Calculations on hexagonal CdTe (initial structure: wurtzite) with PBE yield an atomic volume of 35.9 Å³/atom. Experiment gives CdTe (F-43m) a volume of 34.01 Å³/atom (diffraction).

With PBE, we obtain for HfTi2C3 (space group #12) (+2% [100] uniaxial strain, lateral dimensions fixed) (remark: doubtful: the k-mesh, or the interpolation on it, may be too coarse) a N(E) within ~0.4 eV of E_F of 0.166 states/eV per atom.

With PBE+U, we obtain for Cu2GaScO4 (space group #164) an effective mass of electrons of 0.45 m₀.

Calculations on B2 RhAl (space group #221) with PBEsol yield an atomic volume of 13.3 Å³/atom.

With rigid-ion Morse (force field), we obtain for Sr2TiSnO6 (space group #87) (+2% uniaxial strain parallel to [001]) an atomic volume of 12.8 Å³/atom.

With PBE, we obtain for zinc-blende BP (space group #216) an atomic volume of 11.7 Å³/atom. When BP (F-43m) is measured, the volume is 11.68 Å³/atom (diffraction).

Calculations on HfWO5 (space group #31) (under biaxial strain of +2% in the (100) plane) with r²SCAN (remark: doubtful) yield a strain energy of 11.20 meV/atom.

Calculations on Zn2Ga3AlO8 (space group R-3m) (-0.75% biaxial strain in the (0001) plane) with PBEsol yield an effective mass of electrons of 0.26 m₀.

With PBEsol, we obtain for ordered Sc0.5In0.5N (space group #12) (under biaxial strain of +0.8% in the (001) plane) an atomic volume of 12.1 Å³/atom.

With PBE+D2, we obtain for Ti4C3N (space group Pm-3m) (-1.5% uniaxial strain along [001]) a N(E) within ~0.2 eV of E_F of 0.223 states/eV per atom, a strain energy of 3.725 meV/atom and a uniaxial stress σ (positive in tension) of -8.052 GPa.

With r²SCAN, we obtain for TaWCrC (space group #164) (-1.2% uniaxial strain parallel to [0001]) a N(E) within ~0.2 eV of E_F of 0.710 states/eV per atom.

With GFN1-xTB (tight binding), we obtain for rutile TiO2 (space group #136) (+2.4% uniaxial strain parallel to [001]) a strain energy of 3.869 meV/atom and a uniaxial stress σ (positive in tension) of 5.393 GPa.